First-principles data

[vdW-DF-C09] titanium(III) oxide [Ia3̄], keeping the Mn₂O₃ lattice: computed band gap = 0.00 eV [expt.: unstrained Ti2O3 (corundum, R-3c): band gap 0.2 eV (approximate, semiconducting phase below 390 K)]
[DFT (r2SCAN)] GeIr₂Mo₂Si₃ [P4mm]: formation energy = -0.14 eV per atom
[MS2] CoPtTiZn [F4̄3m], keeping the TiCoNiZn lattice: net magnetic moment = 0.25 μB per atom
[DFT-PBEsol] ReRu₂Sb [I4/mmm] (remark: without LO-TO splitting): highest zone-center phonon frequency = 247 cm⁻¹
[PBEsol+DMFT] Cs₂H₆MnNa [P3̄m1], ε_biax = +1.5% in the (0001) plane: largest lasting moment of a d shell in the paramagnet = 2.251 μB, largest instantaneous moment of a d shell = 2.528 μB
[DFT (r2SCAN)] CaO₆Pb₂Ti [P4mm]: lattice constant a = 3.905 Å, lattice constant c = 9.247 Å, density = 7.045 g/cm³, mean distance to the nearest neighbour = 2.071 Å
[DFT (r2SCAN)] InGaPSb [P2221], +2% biaxial strain in the (001) plane: lattice constant a = 6.135 Å, lattice constant b = 6.157 Å, lattice constant c = 5.869 Å, density = 5.053 g/cm³, mean distance to the nearest neighbour = 2.546 Å, shortest distance from Sb to its first shell of neighbours = 2.659 Å
[rev-vdW-DF2] Tl8Al [I4/mmm], on the lattice of In8Al: density of states within about 0.2 eV of the Fermi level = 0.425 states/eV per atom
[PET-OMat-S (machine-learned potential)] Co₁₀FeNi [Pmm2], under 20 GPa: volume = 9.6 Å³ per atom
[DFT (r2SCAN)] AgBaN [C2/c] (remark: doubtful): formation energy = -0.30 eV per atom
[hybrid DFT (HSE06)] aluminum nitride, applied [112̄0]–[11̄00] shear of +3.38%: mean distance to the nearest neighbour = 1.880 Å, shortest distance from N to its first shell of neighbours = 1.880 Å, longest distance from N to its first shell of neighbours = 1.898 Å
[r2SCAN+D3(BJ)] C₁₄H₂₀MnN₂O₁₀ [P1̄]: bulk modulus = 20 GPa
[hybrid DFT (HSE06)] Y2Ni4AlGe3 [P-4m2], +3% uniaxial strain along [100]: density of states within about 0.2 eV of the Fermi level = 0.424 states/eV per atom, energy relative to the unstrained cell = 6.181 meV/atom, uniaxial stress, positive in tension = 4.426 GPa
[r2SCAN+D3(BJ)] C₆H₄ClNO [P2₁], ε_biax = -1% in the (100) plane: volume = 11.4 Å³ per atom
[vdW-DF-cx] AlGa₂N₂Sb [P6₃mc], under 1.5 GPa (remark: doubtful): density of states within about 0.4 eV of the Fermi level = 0.192 states/eV per atom
[DFT (r2SCAN)] double perovskite Ba₂CoO₆W: volume = 13.2 Å³ per atom [expt.: volume 13.30 Å³/atom (diffraction)]